an independent-particle absorption spectrum (r2SCAN, shifted to G0W0's gap) gives monoclinic barium amide (Ba(NH2)2) (C2/m) (gap: G0W0, wavelength: 589, thickness: 500) a Abbe number of 41.0. r2SCAN+U gives monoclinic NiCo3ScO8 (C2/m) a volume of 11 Å³ per atom. r2SCAN predicts that NdMn6Sn6 (Immm) has a density of 7.51 g/cm³, an energy above competing phases of 11 meV/atom and a states at Fermi level of 0.56 per eV per atom. r2SCAN gives trigonal Mg2Al2Si2O9 (P-3c1) an electronic permittivity by r2SCAN of 3.10. PBE predicts that orthorhombic ScCrAl (Imma) has a volume of 17 Å³ per atom. PBE gives tetragonal Mg2Ga5 (I4/mmm) a bulk modulus of 52 GPa. When CaSnO3 (Pnma) is measured, the band gap is 4.4 eV (powder, diffuse reflectance). r2SCAN predicts that orthorhombic calcium stannate (CaSnO3) (Cmcm) has a calculated band gap of 3.3 eV. the RPA on formation and cohesion (on PBEsol's orbitals) predicts that tetragonal LiSr2AgN2 (P4_2/mnm) has a cohesive energy by the RPA of 3.27 eV per atom and a formation energy by the RPA of -0.47 eV per atom. Experimentally, CuSO4 (chalcocyanite, Pnma) has a density of 3.902 g/cm³ (synthetic, from X-ray cell). r2SCANh predicts that monoclinic copper sulfate (CuSO4) (C2/c) has a calculated least direct gap of 3.42 eV and a density of 3.47 g/cm³. r2SCAN+rVV10 gives orthorhombic KNiO2 (Cmcm) a density of 3.23 g/cm³ and a cohesive energy of 4.23 eV/atom. r2SCANh gives Mg7Al2O10 (P-1) a calculated band gap of 6.5 eV. r2SCAN predicts that trigonal SrBiSbO6 (P312) has a density of 6.21 g/cm³, an energy above competing phases of 15 meV/atom and a cohesive energy of 4.41 eV/atom. r2SCAN+U gives tetragonal FeClF2 (P4_2/mnm) a calculated least direct gap of 2.28 eV. r2SCAN+U gives tetragonal lithium iron(III) oxide (LiFeO2) (P4/mbm) a magnetic moment of 0.0 μB per atom. rev-vdW-DF2 gives rhombohedral TlCdO2F (R-3m) a volume of 15 Å³ per atom. r2SCAN+rVV10 predicts that orthorhombic RhGeAs (Pmn2_1) has a density of 8.28 g/cm³, a cohesive energy of 4.76 eV/atom and a states at Fermi level of 0.22 per eV per atom. HSE06+D3 predicts that monoclinic KSbS2 (C2/c) has a volume of 27 Å³ per atom. r2SCAN predicts that orthorhombic Na2ScF5 (Cmcm) has a formation energy of -3.6 eV per atom. r2SCAN+D4 predicts that IrAsTe2Cl (P21) has a volume of 24 Å³ per atom. PBE gives Cs5CuO3 (P4/mmm) a formation energy of -0.9 eV per atom. r2SCAN+U, with Eu²⁺ and U = 5 eV predicts that tetragonal Eu2TiO4 (I4/mmm) has a band gap with the 4f electrons by r2SCAN+U of 0.30 eV. r2SCAN predicts that tetragonal FeCo2Pd (I-4) has a volume of 12 Å³ per atom. HSE06 predicts that NaGaS2 (I-42d) has a calculated band gap of 3.8 eV. r2SCAN+rVV10 predicts that rhombohedral CuScS2 (R-3m) has a magnetic moment of 0.0 μB per atom. r2SCAN gives tetragonal CuAlSi2P4 (I-4) (spin polarization neglected) a volume of 18 Å³ per atom. PBE gives trigonal LaBiTiO6 (P312) a calculated band gap of 1.7 eV. Experimentally, Pb3Zn3V2TeO14 (P321) has a volume of 14.47 Å³/atom (293 K, diffraction). r2SCAN+rVV10 predicts that dugganite-type Pb3Zn3V2TeO14 has a volume of 14 Å³ per atom. HSE06 predicts that monoclinic Cs2NiSbAs (P2_1/m) has a calculated least direct gap of 1.70 eV. r2SCAN predicts that orthorhombic Zr2Ta3B14 (Amm2) has a density of 8.51 g/cm³, an energy above competing phases of 50 meV/atom, a cohesive energy of 7.04 eV/atom and a states at Fermi level of 0.18 per eV per atom. HSE06 gives trigonal Ba2Sr2Ta2O9 (P-3m1) a calculated band gap of 5.1 eV. r2SCAN gives MnFe4Al8 (I4/mmm) (remark: the magnetic order is undecided) a magnetic moment of 0.2 μB per atom. r2SCAN predicts that monoclinic La4GdS4Cl (C2/m) has a formation energy of -2.3 eV per atom.